With PBEsol, we obtain for Ca₃Sc₅Al₄ in No. 123 a frequency of the lowest-lying optic mode at the zone centre of 54 cm^-1, an ω_max(Γ) without LO-TO splitting of 285 cm^-1 and a vibrational frequency of calcium moving in phase with its own copies of 98 cm^-1.
With r2SCAN+rVV10, we obtain for GeTe in R-3m a formation energy from the elements of -0.07 eV per atom. Experiment gives GeTe (R3m) a formation enthalpy of -49.5 kJ/mol (powder, 298 K).
With r2SCAN+rVV10, we obtain for ZnAu2BrCl3 in Ima2 a magnetic moment per atom of 0.00 μB per atom.
With r2SCAN, we obtain for Cs2LiTaS4 in Fddd a magnetic moment per atom of 0.00 μB per atom.
Calculations on copper disulphide (CuS₂) in No. 58 with PBEsol yield an ω_log of 18.2 meV, a clean-limit London penetration depth of 46 nm, a clean-limit coherence length of 1574 nm and a λep⟨(ħω)²⟩ of 218 meV².
With PBEsol, we obtain for LiAu₃Al₄Ge in No. 44 a theoretical density of 7.91 g/cm³ and a total density of states (TDOS) at EF of 0.35 per eV per atom.
Calculations on Tl₃MoO₃F₃ in No. 146 with r2SCAN yield a volume per atom of 18.4 Å³/atom.
Calculations on LiLa3O2N2 in Cm with r2SCAN yield a magnetic moment per atom of 0.00 μB per atom.
Calculations on TmIr₃B₂ in No. 191 with r2SCAN, quasi-harmonic to first order yield a mean linear thermal expansion coefficient at 300 K from r2SCAN of 9.4 10⁻⁶/K, a mean αL (r²SCAN, 300–1000 K) of 10.3 10⁻⁶/K, an average Grüneisen parameter at 300 K (r2SCAN) of 2.72 and a r2SCAN thermal pressure coefficient at 300 K of 7.42 MPa/K.
With r2SCAN+rVV10, we obtain for BiI2Cl in C2/m a theoretical density of 5.25 g/cm³, a ΔE vs. competing phases of 33 meV atom⁻¹ and an energy of cohesion of 2.41 eV per atom.
Calculations on RbCaI₃ in No. 62 with r2SCAN, without spin-orbit coupling, averaged at 300 K yield a mean hole effective mass mh* of 4.91 m₀.
With DD-r2SCANH with spin-orbit coupling, we obtain for RbLiCdO₂ in No. 12 a bandgap difference (lowest direct − fundamental, DD-r2SCANH) of 0.04 eV.